Simulation summary

cubic AuMn (Pm$\bar{3}$m)
functional: PBE
remark: not the ground state
total magnetic moment per atom: 2.02 μB per atom

monoclinic TiNb$_{2}$TaO$_{8}$ (Pm), under biaxial strain of +3.6% in the (010) plane
functional: PBE
remark: doubtful
total magnetic moment per atom: 0.00 μB per atom

cubic Au$_{4}$InSb (F$\bar{4}$3m), under 4 GPa pressure
functional: RPBE
average volume per atom: 21.0 Å³ per atom

trigonal Hf$_{2}$RuN$_{3}$ (P$\bar{3}$m1)
functional: LAK
remark: doubtful: it includes the strain energy of another functional's geometry
formation energy: -1.12 eV/atom

InSbTe3 (Cc)
functional: PBE
formation energy: -0.13 eV/atom

RuCoIrTiSi8 (Pmm2), on the lattice of RuCoIrNiSi8
functional: PBEsol
calculated energy gap: 0.00 eV

orthorhombic Zr$_{3}$TiO$_{8}$ (Pmmm)
functional: r2SCAN
remark: doubtful
m$_{e}$*: 1.80 mₑ

rhombohedral Li$_{2}$Zn$_{2}$PAs (R3m), under biaxial strain of +3.6% in the (0001) plane
functional: AM05
strain energy per atom: 17.00 meV per atom
average in-plane stress (σ$_{xx}$ + σ$_{yy}$)/2 (tensile > 0): 4.399 GPa

NaScMn4As4 (C2/m)
functional: MACE-MPA-0 (machine-learned potential)
bulk elastic modulus: 68 GPa

trigonal Pt$_{7}$GeSi (P3m1)
functional: MACE-MPA-0 (machine-learned potential)
formation energy: -0.25 eV/atom

zinc-blende CdTe, under biaxial strain of -2% in the (001) plane
functional: PW91
strain energy per atom: 3.434 meV per atom
average in-plane stress (σ$_{xx}$ + σ$_{yy}$)/2 (tensile > 0): -0.762 GPa

α-Ti (P63/mmc)
functional: r2SCAN
average volume per atom: 17.3 Å³ per atom
expt.: volume 17.66 Å³/atom (diffraction)

trigonal TiS$_{2}$ (P$\bar{3}$m1)
functional: LDA
lowest zone-center optical phonon frequency (negative if imaginary): 197.3 1/cm

orthorhombic ScV$_{2}$Ru$_{5}$B$_{2}$ (Cmmm)
functional: PBE
lattice constant a: 13.08 Å
b lattice parameter: 13.09 Å
lattice constant c: 2.974 Å

Sn4SiGe3 (P3m1), +1.5% biaxial strain in the (0001) plane
functional: r2SCAN
average volume per atom: 29.1 Å³ per atom

TaPb2CGe2 (P3m1)
functional: r2SCAN
density of states within about 0.2 eV of the Fermi energy: 0.423 states/eV per atom

InGaAl₅As₇ (Cm), [010] axis strained uniaxially by -2%
functional: PBE
average volume per atom: 24.1 Å³ per atom

Si2GeO6 (C222), +2% uniaxial strain along [100], other dimensions held
functional: PBEsol+D3
remark: doubtful
hole conductivity effective mass (directional harmonic mean): 2.671 mₑ

body-centered cubic W
functional: LDA
average volume per atom: 15.4 Å³ per atom
expt.: volume 15.85 Å³/atom (298 K, diffraction)

tetragonal LiSc$_{2}$Ga$_{2}$ (P4/mbm), under biaxial strain of -1.2% in the (100) plane
functional: r2SCAN+rVV10
calculated energy gap: 0.00 eV

NaCl-type NaH, under biaxial strain of +2% in the (001) plane
functional: r2SCAN
average volume per atom: 14.2 Å³ per atom
expt.: unstrained NaH (Fm-3m): volume 14.53 Å³/atom (diffraction)

trigonal Cd$_{4}$Se$_{3}$Te (P3m1), under biaxial strain of +2.4% in the (0001) plane
functional: PBE
strain energy per atom: 7.280 meV per atom
average in-plane stress (σ$_{xx}$ + σ$_{yy}$)/2 (tensile > 0): 1.641 GPa

cubic MnCoSn$_{2}$ (Fm$\bar{3}$m), under biaxial strain of -1.6% in the (111) plane
functional: PBEsol
remark: not the ground state
total magnetic moment per atom: 0.77 μB per atom

trigonal CdHgS$_{2}$ (P3m1)
functional: Stillinger-Weber (force field)
average volume per atom: 25.0 Å³ per atom

cubic AlGa$_{3}$P$_{4}$ (P$\bar{4}$3m), (001) plane strained biaxially by +3%, remaining dimensions unchanged
functional: PET-OMAD-S (machine-learned potential)
lowest zone-center optical phonon frequency (negative if imaginary): 97.79 1/cm

tetragonal TaRu$_{2}$Al (P4/mmm)
functional: PET-OMat-S (machine-learned potential)
lowest zone-center optical phonon frequency (negative if imaginary): 126.7 1/cm

monoclinic Hg$_{2}$ZnTe$_{3}$ (C2), under biaxial strain of -1% in the (100) plane
functional: PBE
average in-plane stress (σ$_{xx}$ + σ$_{yy}$)/2 (tensile > 0): -0.360 GPa

monoclinic YLuTa$_{2}$O$_{8}$ (P2), (001) plane strained biaxially by +3%, remaining dimensions unchanged
functional: HSE06@PBE
calculated energy gap: 6.04 eV

trigonal ZrMoCN (P3m1)
functional: PBEsol
density of states within about 0.2 eV of the Fermi energy: 0.686 states/eV per atom
average band velocity magnitude at E$_{F}$: 3.276 10⁵ m/s

hexagonal LuLaRu$_{6}$Ge$_{4}$ (P6/mmm), under 3 GPa pressure
functional: PBEsol
density of states within about 0.4 eV of the Fermi energy: 0.883 states/eV per atom

hexagonal WSTe (P$\bar{6}$m2)
functional: rVV10
remark: without LO-TO splitting
maximum zone-center phonon frequency (no LO-TO splitting): 383 1/cm

2H-NbS$_{2}$
functional: PBE
calculated energy gap: 0.00 eV
expt.: band gap 0 eV (a metal, no gap)